Calculated properties

TiBr2Cl in Amm2, under biaxial strain of +1% in the (100) plane, other dimensions fixed by r2SCAN+D3(BJ) => energy relative to the unstrained cell 0.096 meV/atom, mean in-plane stress, positive in tension 0.276 GPa
ordered Al0.5In0.5Bi2Se4 in P2/m, -1% [100] uniaxial strain by r²SCAN => lattice constant a 7.497 Å, lattice constant b 3.858 Å, lattice constant c 13.34 Å, density 6.931 g/cm³, mean distance to the nearest neighbour 2.709 Å, shortest distance from In to its first shell of neighbours 2.739 Å
stannite Cu2MnSnS4 in I-42m, +1% [001] uniaxial strain by DFT-LDA => magnetic moment 0.60 μB/atom [lab value: unstrained Cu2MnSnS4 (I-42m): saturation moment per atom = 0.5875 μB (in a saturating field, 1.4 K, vibrating-sample magnetometry)]
Nb3W in Immm by rev-vdW-DF2 => density of states within about 0.2 eV of the Fermi level 1.054 states/eV per atom, mean Fermi velocity 4.684 10⁵ m/s